{"formula": "HfSn2Se6", "sg": "R-3", "case": "substitutional Te on the Se site, substitution level 1/24", "xc": "HSE12", "computed widest gap near the Fermi level [eV]": 1.121, "computed gap between filled and empty levels [eV]": 1.121}
{"formula": "NiAs-type AlAs", "sg": "P63/mmc", "case": "S substituting for As, 1 in 18", "xc": "DFT (r2SCAN)", "remark": "doubtful", "density of states within about 0.4 eV of the Fermi level [states/eV per atom]": 0.104}
{"formula": "FrKI2(11-20)", "sg": "R-3m", "case": "t_film = 13.0 Å", "xc": "TPSS", "computed smallest direct gap [eV]": 3.620}
{"formula": "Mg2Y3Sc(101)", "sg": "P4/mmm", "case": "t_film = 3.5 Å", "xc": "DFT (PBEsol)", "computed band gap [eV]": 0.00}
{"formula": "ScAg8Zn4", "sg": "C2/m", "xc": "r2SCAN+rVV10+SOC", "density of states within about 0.4 eV of the Fermi level [states/eV per atom]": 0.415}
{"formula": "MgZnO2", "sg": "Pmc2_1", "case": "substitutional N on the O site (next to 3 Mg and 1 Zn), substitution level 1/16", "xc": "SevenNet-0 (machine-learned potential)", "substitution energy [eV]": 5.15}
{"formula": "ZrAgPdSn", "sg": "F-43m", "xc": "hybrid DFT (HSE06)", "volume [Å³ per atom]": 18.6}
{"formula": "fluorite calcium fluoride(311)", "case": "t_film = 11.5 Å", "xc": "DFT (LDA)", "electron affinity [eV]": 1.87}
{"formula": "PbCdSn2Se4", "sg": "C2/m", "xc": "DFT (PBEsol)", "shear modulus (Hill average) [GPa]": 23.64, "Young's modulus (Hill average) [GPa]": 62.27, "Poisson's ratio (Hill average)": 0.317, "longitudinal speed of sound in a polycrystal [km/s]": 3.557, "transverse speed of sound in a polycrystal [km/s]": 1.840, "elastic Debye temperature [K]": 207.1}
{"formula": "In3AlO6", "sg": "P-6m2", "xc": "vdW-DF3-opt2", "computed smallest direct gap [eV]": 1.650}
{"formula": "monocalcium aluminate", "sg": "P2_1/m", "case": "substitutional Pb on the Ca site, substitution level 1/4", "xc": "DFT (PBEsol)", "substitution energy [eV]": 4.86}
{"formula": "WSnS4", "sg": "Cm", "case": "sheet, 2 layers", "xc": "rMS-RPBEl", "computed band gap [eV]": 0.00}
{"formula": "Hf3Cu2Zn3", "sg": "P-62m", "case": "Cd substituting for Cu, 1 in 6", "xc": "DFT (r2SCAN)", "lattice constant a [Å]": 6.555, "lattice constant c [Å]": 3.672, "mean distance from the doped site to its 9 nearest neighbours [Å]": 2.804, "change in volume per atom [%]": 2.456}
{"formula": "Pb4SnSSe4(11-20)", "sg": "R3m", "case": "t_film = 8.5 Å", "xc": "revTPSS", "electron affinity [eV]": 3.36}
{"formula": "PtSn4", "sg": "P4/nbm", "expt.": "PtSn4 (orthorhombic PtSn4 type, Ccce): band gap = 0 eV (metallic, no gap)", "xc": "DFT (LDA)", "computed band gap [eV]": 0.00}
{"formula": "Ir3RhAl6", "sg": "P3m1", "case": "neutral missing Al atom (site 5 of 6), 30-atom supercell, elemental reference states", "xc": "SevenNet-0 (machine-learned potential)", "defect formation energy [eV]": 3.09}